First-principles data

Crystal & Symmetry & System & Functional & Remark & Result & measured \\
\hline
tetragonal Nb5Mn & P4/mmm, #123 & +2% uniaxial strain along [100], other dimensions held & r2SCAN & - & nearest-neighbor distance averaged over all atoms 2.779 Å; minimum distance from Mn to its nearest neighbors 2.725 Å; longest Mn bond length in the first coordination shell 2.725 Å & - \\
hexagonal Fe3Sn & P63/mmc, #194 & +1% uniaxial strain along [1-100] & HSE06 & - & DOS within ~0.2 eV of E_F 0.288 states/eV per atom; spin polarization ratio near the Fermi energy -17.88 %; max. atomic spin moment m_s 2.962 Bohr magnetons & unstrained Fe3Sn (P63/mmc): ordered moment 2.27 μB (single crystal, for Fe, 2 K, SQUID saturation magnetisation per Fe) \\
monoclinic Li2CuSbS4 & Pc, #7 & -1% biaxial strain in the (001) plane & LDA & - & calculated energy gap 0.96 eV & - \\
trigonal CaNa2Se2 & P-3m1, #164 & - & PET-OMAD-S (machine-learned potential) & - & elastic modulus C44 23.45 GPa; Poisson's ratio (Hill) 0.259; polycrystalline longitudinal sound velocity 4.306 km s⁻¹; v_t (polycrystal) 2.456 km s⁻¹; Debye temperature Θ_D from the average sound velocity 276.9 K & - \\
trigonal Na2LiRhH6 & P-3m1, #164 & - & LDA & - & E_form -0.49 eV/atom & - \\
triclinic C8H6IN & P-1, #2 & - & LDA & - & effective mass of electrons 3.39 mₑ & - \\
tetragonal Fr2AsOF5 & I4mm, #107 & -2.4% uniaxial strain along [110], other dimensions held & HISS & - & effective mass of electrons 0.55 mₑ & - \\
FeSn2C6P6 & P-31m & - & r2SCAN+rVV10 & - & VRH shear modulus G 10.99 GPa; E_VRH 29.14 GPa; Poisson's ratio (Hill) 0.326; polycrystalline longitudinal sound velocity 3.824 km s⁻¹; v_t (polycrystal) 1.944 km s⁻¹ & - \\
RbLi3Ta4O12 & Im-3 & - & DD-r2SCANH & - & calculated direct band gap 4.881 eV & - \\
monoclinic C12H16CdN2O8 & C2/m, #12 & at 6 GPa & r2SCAN+D3(BJ) & - & effective mass of electrons 1.49 mₑ & - \\
CoNiCu3 & Imm2 & +1.8% shear strain between [001] and [010] & EAM (force field) & - & ΔE vs. the undeformed cell 1.115 meV atom⁻¹; shear stress 1.727 GPa & - \\
monoclinic C2CdN2Se2 & P21/c, #14 & - & rVV10 & - & effective mass of electrons 0.78 mₑ & - \\
monoclinic W2Co2NiRh & C2, #5 & +1.6% biaxial strain in the (001) plane, other dimensions held & PBEsol & - & DOS within ~0.2 eV of E_F 1.093 states/eV per atom; ΔE vs. the undeformed cell 13.33 meV atom⁻¹; average in-plane stress (tensile positive) 10.16 GPa & - \\
monoclinic C20H12N4S4 & C2/c, #15 & at 3 GPa & GW (G0W0@r2SCAN) & - & calculated direct band gap 2.464 eV & - \\
orthorhombic In4GaScP6 & Pmm2, #25 & - & PBEsol & - & effective mass of electrons 0.16 mₑ & - \\
orthorhombic MnPt2Al & Cmmm, #65 & +3% biaxial strain in the (010) plane & LDA (VWN) & not the ground state & magnetic moment 1.04 μB/atom & - \\
CsRbOsCl4Br2 & I-4m2 & - & PBEsol & - & magnetic moment 0.22 μB/atom & - \\
tetragonal MoNi5Si6 & P4mm, #99 & - & PBEsol & - & volume per atom 11.8 A^3/atom & - \\
VB & Pnma & - & vdW-DF-cx & - & DOS within ~0.2 eV of E_F 0.262 states/eV per atom & - \\
monoclinic K2Li2CuPdS4 & Cm, #8 & - & MACE-MPA-0 (machine-learned potential) & - & lowest optical phonon frequency at Γ (imaginary shown as negative) 25.48 cm-1 & - \\
tetragonal TiFeBC & P4/nmm, #129 & - & MS2 & not the ground state; doubtful: it includes the strain energy of another functional's geometry & E_form -0.37 eV/atom & - \\
monoclinic Zn5S2Se2Te & C2/m, #12 & - & r2SCAN & - & average of the 6 shortest interatomic distances from the Zn site 2.701 Å & - \\
monoclinic V8CrFe3 & C2/m, #12 & on the lattice of V8CrW3 & r2SCAN & doubtful & calculated energy gap 0.00 eV & - \\
trigonal Sr3Al3Ge2TaO14 & P321, #150 & on the lattice of Sr3Ga3Ge2TaO14 & SCAN & doubtful & direction-averaged hole mass m_h (harmonic mean) 2.963 mₑ & - \\